DFT results

According to revTPSS, RbBrF2 (P6_3/mmc, no. 194) (+1% biaxial strain in the (0001) plane) has a calculated smallest direct gap of 3.196 eV.
At the HISS+SOC level, MgHg4STe4 (I-4m2, no. 119) (at 1.5 GPa) shows a calculated smallest direct gap of 0.683 eV.
At the HSE06 hybrid DFT level, Rb2BiSbO4 (C2, no. 5) (-1.5% uniaxial strain along [100]) shows a calculated smallest direct gap of 3.029 eV.
According to OFR2, calcium lead titanium oxide (CaPbTi2O6) (P4mm, no. 99) has a calculated smallest direct gap of 2.874 eV.
At the DD-r2SCANH level, pyrite-type GeN2 (Pa-3, no. 205) (at 5 GPa) shows a calculated smallest direct gap of 4.874 eV.
According to HSE06 hybrid DFT, Ba2LuSbO6 (R-3m, no. 166) (on the lattice of Ba2LuBiO6) has a calculated smallest direct gap of 4.729 eV.
According to HSE06 hybrid DFT, zinc-blende AlP (+0.5% biaxial strain in the (110) plane) has a calculated smallest direct gap of 4.150 eV. When unstrained AlP (F-43m) is measured, the smallest direct gap is 3.62 eV (experimental value from Madelung's handbook).
According to HSE06 hybrid DFT, beryllium cadmium oxide (BeCdO2) (I-42d, no. 122) (at 12 GPa) has a calculated smallest direct gap of 3.238 eV.
At the HSE06 hybrid DFT level, strontium hafnium oxide (SrHfO3) (R3c, no. 161) (on the lattice of CaHfO3) shows a calculated smallest direct gap of 5.966 eV. In experiments on SrHfO3 (Pnma), the band gap is 6.1 eV (film, spectroscopic ellipsometry).
At the HSE06 hybrid DFT level, tin oxide (SnO2) (P3_221, no. 154) shows a calculated smallest direct gap of 3.353 eV. In experiments on SnO2 (rutile, P42/mnm), the band gap is 3.7 eV (0 K).
At the DD-r2SCANH level, SrZnSbH (P3m1, no. 156) shows a calculated smallest direct gap of 2.283 eV.
According to HSE06 hybrid DFT, Al5N3As2 (Cm, no. 8) (remark: doubtful) has a calculated smallest direct gap of 0.372 eV.